At the r2SCAN level, AlZrHfN₃ [I4mm, tetragonal] shows a ΔH_f of -1.59 eV per atom. According to optB88-vdW, ordered K₀.₇₅Na₀.₂₅F [Pm3̄m, cubic] (remark: doubtful: the cell and its end members may not have kept one structure) has a NaF–KF mixing energy (Fm3̄m endmembers as reference) of 51.39 meV/atom. At the r2SCAN level, CaCuO2 [P4/mmm] shows an in-plane ρ_0 × λ (⊥ c) of 12.42 10⁻¹⁶ Ω m² and a c-axis resistivity scaling figure of merit (ρ_0λ) of 941.5 10⁻¹⁶ Ω m². According to HSEsol, ordered Sc₀.₅Ga₀.₅N [P4̄m2, tetragonal] has a calculated lowest direct band-gap energy E_dir of 4.030 eV. According to PBEsol, C15 Pt₂Sr has a λ of 0.528 and an electron mean free path at 300 K of 5.490 nm. According to PBEsol, AlSrGeH [P3m1, trigonal] (+1% (0001) biaxial strain) has an out-of-plane strain normal to (0001) of -0.759 %. At the LDA level, fcc aluminum shows an atomic volume of 15.8 Å3/atom. Experiment gives it a volume of 16.60 Å³/atom (diffraction). At the LDA level, fcc technetium shows a C44 of 193.9 GPa, a ν (Hill average) of 0.303, an isotropic aggregate V_P of 6.920 km s⁻¹, a transverse wave speed c_T in a polycrystalline solid of 3.679 km s⁻¹ and a Debye characteristic temperature from elastic data of 508.7 K. Experimentally, Tc (A3, P63/mmc) has a Debye temperature of 411 K. Experimentally, Tc (hcp, P63/mmc) has a Poisson's ratio of 0.31, a longitudinal speed of sound of 6220 m/s (polycrystal, 298 K) and a transverse speed of sound of 3270 m/s (polycrystal, 298 K). At the r2SCAN level, Cu₂Ga [I4/mmm, tetragonal] (at the lattice parameters of ScCu₂) shows a mean density of states in a window of roughly ±0.2 eV centred on E_F of 0.301 states/eV per atom and a mean Fermi velocity ⟨v_F⟩ of 10.57 10⁵ m/s. According to PBE, cubic antiperovskite Ca₃NSb has a calculated band gap E_g of 0.46 eV. According to PBEsol, Al₂BAs₃ [P3m1, trigonal] has a calculated lowest direct band-gap energy E_dir of 0.384 eV. According to mBJ, Mg2SiO4 [Fd-3m] has a CBM effective mass of 0.44 m₀. At the PBEsol level, alpha-Pd₃Nb shows a C13 of 177.8 GPa, a C33 of 329.6 GPa, a C44 of 124.2 GPa, a ν (Hill average) of 0.316, an isotropic aggregate V_P of 5.587 km s⁻¹ and a transverse wave speed c_T in a polycrystalline solid of 2.897 km s⁻¹. At the HSE06 level, InAlSb2 [P-4m2] (-1.5% biaxial strain in the (001) plane) shows a calculated lowest direct band-gap energy E_dir of 1.355 eV. At the PBE level, HfTiCN [P4/mmm, tetragonal] shows a mean density of states in a window of roughly ±0.2 eV centred on E_F of 0.290 states/eV per atom and a mean Fermi velocity ⟨v_F⟩ of 6.772 10⁵ m/s. According to LDA, fluorite-type PtAl2 [Fm-3m] (at 3 GPa) has a mean density of states in a window of roughly ±0.2 eV centred on E_F of 0.382 states/eV per atom and a mean Fermi velocity ⟨v_F⟩ of 10.05 10⁵ m/s. At the PBEsol level, Al₄OsCo₃ [Im3̄m, cubic] shows a mean density of states in a window of roughly ±0.4 eV centred on E_F of 0.440 states/eV per atom, a modulus of rigidity (Hill average) of 132.7 GPa, an isotropic Young's modulus in the Voigt–Reuss–Hill (VRH) scheme of 328.3 GPa, a highest Gamma-point phonon wavenumber of the calculated cell of 430.8 cm⁻¹, an OsAl–CoAl mixing energy (Pm3̄m endmembers as reference) of 1.933 meV/atom and a ν (Hill average) of 0.237. According to PBE, PdRb₂C₂ [P3̄m1, trigonal] has an atomic volume of 27.2 Å3/atom. In experiments on it, the volume is 26.30 Å³/atom (diffraction). At the rev-vdW-DF2 level, boron arsenide (BAs) [P6̄m2, hexagonal] shows a bulk modulus K of 59 GPa. As measured, BAs (zinc blende, F-43m) has a bulk modulus of 148 GPa. According to HSE06, TiSi2C3 [I-4m2] (-0.5% biaxial strain in the (001) plane) has a calculated band gap E_g of 1.62 eV. At the LDA level, rock-salt lithium chloride [Fm3̄m, cubic] shows a calculated lowest direct band-gap energy E_dir of 6.115 eV. In the lab, it shows a band gap of 9.5 eV (approximate, exciton absorption not clearly separated, optical absorption). At the RPBE level, layered LCO [R3̄m, rhombohedral] (biaxially strained by +1.5% in the (0001) plane, cell otherwise fixed) shows a calculated band gap E_g of 0.83 eV. At the r2SCAN level, Mo₂CSi [P6̄m2, hexagonal] shows a mean density of states in a window of roughly ±0.2 eV centred on E_F of 0.352 states/eV per atom, a mean Fermi velocity ⟨v_F⟩ of 4.432 10⁵ m/s, a modulus of rigidity (Hill average) of 157.9 GPa, an isotropic Young's modulus in the Voigt–Reuss–Hill (VRH) scheme of 396.3 GPa, a C11 of 413.7 GPa and a C12 of 168.6 GPa. According to PBE+D3, GeSiC2 [P-6m2] (-1% uniaxial strain along [1-100]) has a calculated band gap E_g of 1.60 eV. At the r2SCAN level, hcp lutetium (uniaxial [0001] strain of +2%, laterally clamped) shows a ρ(300 K) of 59.0 μΩ·cm. Measurements on unstrained Lu (hexagonal, P63/mmc) find a resistivity of 58.2 μΩ cm (290 to 300 K). At the PET-OMat-S (machine-learned potential) level, NbVC2 [P-6m2] shows a bulk modulus K of 222 GPa. According to PBEsol, ordered Sc₀.₅In₀.₅N [P4̄m2, tetragonal] has a calculated lowest direct band-gap energy E_dir of 1.930 eV. According to HSE06@PBE, BeZnSeTe [R3m] (-3% biaxial strain in the (0001) plane, other dimensions held) has a calculated lowest direct band-gap energy E_dir of 2.524 eV. At the rev-vdW-DF2 level, antifluorite sodium oxide (at 2.5 gigapascals) shows an atomic volume of 13.5 Å3/atom. In the lab, Na2O (Fm-3m) at ambient pressure shows a volume of 14.25 Å³/atom (diffraction). At the PBEsol level, SnPb₂S₃ [I4/mmm, tetragonal] (at the lattice parameters of Pb₂SnSe₃) (remark: doubtful: the gap is so narrow that the bands may be crossed or inverted) shows a calculated band gap E_g of 0.14 eV. At the EAM (force field) level, TiMo [Pm-3m] shows a bulk modulus K of 178 GPa. According to PBEsol, zirconium dioxide (ZrO₂) [P4₂/nmc, tetragonal] (at 7.5 gigapascals) has a lattice parameter a of 3.550 Å, a c-axis lattice parameter of 5.090 Å, a density of 6.379 g/cm^3, a mean nearest-neighbour distance of 2.072 Å, a shortest O nearest-neighbour distance of 2.072 Å and a maximum distance from O to its first-shell neighbors of 2.072 Å. In experiments on ZrO2 (P42/nmc) at ambient pressure, a = 3.599, c = 5.159 Å (powder X-ray diffraction). In experiments on ZrO2 (tetragonal, P42/nmc) at ambient pressure, the density is 6.1 g/cm³ (theoretical density).